Computed values

Fe2SeTe in P4/nmm, +3% uniaxial deformation along [110] / PBE+D3(BJ) / lattice parameter a 3.598 Å / c lattice constant 11.81 Å / mass density 6.917 g/cm3 / average distance from each atom to its closest neighbor 2.434 Å / distance from iron to the closest atom in its first coordination shell 2.391 Å / longest Fe bond length in the first coordination shell 2.586 Å
CrNb4N5 in C2/m / GGA-PBE / formation enthalpy -0.84 eV atom⁻¹
TiWIr2O8 in Pm / GGA-PBEsol (remark: doubtful: it includes the strain energy of another functional's geometry) / formation enthalpy -1.69 eV atom⁻¹
Sc3GaZn2O8 in Cm, at the lattice parameters of Zn2GaAl3O8 / GGA-PBE / average distance from each atom to its closest neighbor 1.903 Å / mean radius of the first coordination shell around the scandium site 2.027 Å
TiZrMn2O6 in R3, (0001) plane strained biaxially by +3.6%, remaining dimensions unchanged / GGA-PBEsol (remark: not the ground state) / maximum local spin moment 4.017 μ_B / average of the two in-plane principal stresses (tension taken as positive) 11.73 GPa
TiCdPAs in R3m, biaxially strained by +2% in the (0001) plane / LDA / atomic volume 23.7 A^3/atom
wurtzite CdSe in P63mc, +3% uniaxial strain along [11-20] / MS2 / calculated smallest valence-to-conduction band gap at the same k-point 1.000 eV; vs lab value: unstrained CdSe (hexagonal, P63mc): band gap = 1.74 eV
ScGaN2 in P3m1 / GGA-PBEsol / frequency of the lowest Γ-point optical mode (negative values denote imaginary frequencies) 144.7 1/cm / ⟨ε∞⟩ 6.605 / n_avg (long-wavelength limit, mean over directions) 2.570 / Δn (ne − no) -0.039
WMoSe4 in P-3m1, at 1.5 GPa / rev-vdW-DF2 / atomic volume 19.9 A^3/atom
TiHfGeSi3 in C2 / PET-MAD-S 1.6 (machine-learned potential) / atomic volume 15.5 A^3/atom
AlBN2 in P3m1, under uniaxial strain of +2.4% in the [0001] direction, other dimensions fixed / GGA-PBEsol / energy difference ΔE with respect to the unstrained lattice 9.118 meV per atom / longitudinal stress in uniaxial tension (+) or compression (−) 14.72 GPa
Ta2HfV2C5 in Immm, biaxially strained by -0.8% in the (010) plane / GGA-PBEsol (remark: doubtful: the k-mesh, or the interpolation on it, may be too coarse) / near-Fermi-level density of states (DOS, window half-width ≈ 0.2 eV) 0.370 states/eV per atom
PdPt2Fe9 in P4/mmm / EAM (force field) / C44 85.46 GPa
SnMgN2 in R3m, at the lattice parameters of MgGeN2 / HSE / calculated energy band gap 1.48 eV; vs lab value: unstrained SnMgN2 (alloy, Fm-3m): band gap = 2.3 eV
Co2ZnS4 in Fd-3m, +1% uniaxial deformation along [001] / PET-MAD-S 1.6+D3(BJ) (machine-learned potential) / energy difference ΔE with respect to the unstrained lattice 0.609 meV per atom / longitudinal stress in uniaxial tension (+) or compression (−) 1.276 GPa
FeCo in P-6m2, biaxially strained by -0.5% in the (0001) plane / GGA-PBE / atomic volume 11.3 A^3/atom; vs lab value: unstrained FeCo (Pm-3m): volume = 11.66 Å³/atom (diffraction)